Computed values

At the DFT-PBE level, β-Ga2Se3(010) (#9) (18.0 Å film) shows a calculated electronic band gap of 1.21 eV. In experiments on bulk Ga2Se3 (β, Cc), the band gap is 1.98 eV (300 K, indirect, optical absorption).

At the DFT (LDA) level, a sheet of CdPb3O4 (P4mm) (2 layers) shows a calculated electronic band gap of 1.29 eV.

According to PBE+D3(BJ), the (001) surface of CdO (Fm-3m) (11.8 Å film) has a calculated electronic band gap of 0.00 eV. In experiments on bulk CdO (Fm-3m), the band gap is 0.84 eV (100 K, thermoreflectance).

According to HSE06@PBE, ordered Ge0.5Si0.5O2(001) (#113) (5.6 Å film) has a calculated electronic band gap of 4.86 eV.

At the rSCAN level, ordered MgSn0.25Ge0.25Si0.5O3 (#1) shows a calculated electronic band gap of 3.46 eV.

At the DFT-PBE level, a thin film exposing the (110) face of InP (about 8 Å thick) shows a calculated electronic band gap of 1.22 eV.

According to HSEsol, rocksalt NaI has a calculated electronic band gap of 4.65 eV. In the lab, it shows a band gap of 5.8 eV.

According to PBE+D3(BJ), wurtzite AlN(10-10) (#186) (10.7 Å film) has a calculated electronic band gap of 2.73 eV. Experiment gives bulk AlN (adamantine, P63mc) a band gap of 6.2 eV (300 K).

According to DFT (LDA), a thin film exposing the (10-10) face of Ru (about 12 Å thick) has a calculated electronic band gap of 0.00 eV.

At the HSE06+D3(BJ) level, ordered AlP0.2As0.8(100) (#44) (6.0 Å film) shows a calculated electronic band gap of 0.86 eV.

According to HSE06@PBE, ZnSrNF (#129) has a calculated electronic band gap of 2.55 eV.

At the PBE0 level, ordered In0.5Ga0.25Al0.25Sb (#25) shows a calculated electronic band gap of 1.53 eV.

According to DFT-HSE06, Ga6In6S6TeSe5 (#157) has a calculated electronic band gap of 1.35 eV.

According to revPBE+D3(BJ), wurtzite MgO (#186) has a calculated electronic band gap of 3.41 eV. In experiments on MgO (NaCl type, Fm-3m), the band gap is 8.0 eV.

At the PBE0@PBE level, the (110) surface of InAlN2 (I-42d) (10.1 Å film) shows a calculated electronic band gap of 2.67 eV. In the lab, Al0.5In0.5N (alloy, wurtzite, P63mc) shows an optical gap of 2.56 eV (film, sputtered on sapphire, degenerate n-type 10^20-10^21 cm-3, Burstein-Moss shifted).

According to HSE06@PBE, HfSSe (#12) has a calculated electronic band gap of 1.56 eV.